Computed values

crystal	symmetry	case	experiment	functional	theoretical E_g (direct) [eV]
cubic Cl2Pb (110) surface	No. 225	4.9 Å film	bulk Cl2Pb (orthorhombic, Pnma): band gap = 4.86 eV (5 K, from n=1 and n=2 excitons, assumed hydrogenic, exciton series)	RPBE	3.992
monoclinic Mo2S3Se	No. 8	free-standing 2D crystal, 1 layer	-	HSE06@PBE	2.230
orthorhombic BN	No. 42	free-standing 2D crystal, 3 layers	BN (hexagonal (h-BN), P63/mmc): smallest direct gap = 6.4 eV (film, 300 K, photocurrent spectroscopy)	HSE06@PBE	5.517
chalcopyrite As2BeSi (110) surface	-	15.1 Å film	-	HSE06@PBE	1.732
trigonal C2Na2Pd (11-20) surface	No. 164	8.9 Å film	bulk C2Na2Pd (P-3m1): smallest direct gap = 2.09 eV (powder, diffuse reflectance)	r2SCAN	0.843
tetragonal AsGa2P (100) surface	No. 115	9.8 Å film	GaP0.5As0.5 (alloy, F-43m): smallest direct gap = 2.04 eV (polycrystal, 1e+17 carriers per cm³, 300 K, electroreflectance)	HSE06@PBE	2.086
AlTaO4	-	(001) film, about 10 Å thick, with Se for the outermost O	-	SCAN	1.695
wurtzite CdSe	P63mc	-	band gap = 1.7 eV (bulk)	PBEsol	0.539
HgTe	-	(110) surface slab, about 12 Å thick	-	PBE	0.407
trigonal AlCu2InO4 (11-20) surface	No. 164	4.7 Å film	-	HSE06	1.478
Hf2TiS3Se3	Cm	-	-	GLLB-SC	0.832
monoclinic Ga3InSe4	No. 8	free-standing 2D crystal, 1 layer	-	PBE+D3(BJ)	1.921
rhombohedral GaN2Sc (10-10) surface	No. 166	5.4 Å film	-	r2SCAN	1.188
B1 NY (001) surface	-	9.8 Å film	bulk NY (Fm-3m): smallest direct gap = 1.45 eV (powder, optical absorption edge)	LDA	0.192
Mo2S3Te	Cm	-	-	HSE06@PBE	1.822
hexagonal Al2SSe	No. 186	free-standing 2D crystal, 1 layer	-	HSE06	3.519
Janus PtSSe	No. 156	free-standing 2D crystal, 1 layer	-	rev-vdW-DF2	1.613
norsethite BaC2MgO6 (11-20) surface	No. 166	5.0 Å film	-	PBE0@PBE	6.524
cristobalite O2Si	No. 92	-	O2Si (P42/mnm): optical gap = 8.75 eV (single crystal, 290 K, optical absorption threshold)	HSE06	7.359
trigonal Ca2F6Sr (10-10) surface	No. 164	10.2 Å film	-	HSE06@PBE	7.917
GaAlN2	P3m1	(11-20) surface, 6.3 Å film	-	HSE06@PBE	3.525
B1 CaS	-	-	smallest direct gap = 5.34 eV	HSE03	4.040
YScAlN3	P3m1	-	-	HSE06	2.550
rhombohedral Ag2Cl5Na3 (11-20) surface	No. 166	8.1 Å film	-	PBE	2.694
GeSi2	Imm2	(010) surface, 17.7 Å film, hydrogen-capped	-	r2SCAN	1.087
zinc-blende GeSi (110) surface	No. 216	21.8 Å film, hydrogen-capped	-	HSE06@PBE	1.431
trigonal SSeZr	No. 156	free-standing 2D crystal, 1 layer	-	HSE06@PBE	2.318
MoSSe	P-3m1	sheet, 5 layers	-	PBE+D3(BJ)	1.603
Zn3SeTe2	P3m1	(11-20) surface, 6.4 Å film	-	HSE06@PBE	2.641
trigonal BGaP2 (11-20) surface	No. 156	5.3 Å film	-	HSE06@PBE	1.090
monoclinic Cu3In2O6Sc	No. 12	-	-	PBEsol	1.101
Ba5P4	Pnma	-	-	PBE	1.084